Q: What does DFT-PBEsol give for tetragonal Zn$_4$GeSiO$_8$ (space group I-4) (-0.75% uniaxial strain along [001])?
A: The conduction-band effective mass is 0.29 m₀.

Task: estimate the revTPSS result for monoclinic Nb$_2$MoVO$_8$ (space group Pm) (remark: doubtful: it includes the strain energy of another functional's geometry).
Answer: ΔH$_f$ -2.17 eV atom⁻¹

Q: What does DFT-HSE06 give for an isolated sheet of H$_2$FeO$_2$ (+1% biaxial strain in its plane)?
A: The calculated bandgap is 1.51 eV.

Experiment gives unstrained BeO (wurtzite, P63mc) a band gap of 10.6 eV.
Task: estimate the HSE06@PBE result for α-BeO (+3% uniaxial strain along [0001], other dimensions held).
Answer: calculated direct gap E$_g$,dir 9.114 eV